Simulation summary

Crystal & Space group & Theory & Formation energy per atom [eV atom⁻¹] & measured \\
\hline
Pd$_3$Gd & Pm$\bar{3}$m & revPBE & -0.83 & formation enthalpy -319 kJ/mol (powder, direct synthesis calorimetry) \\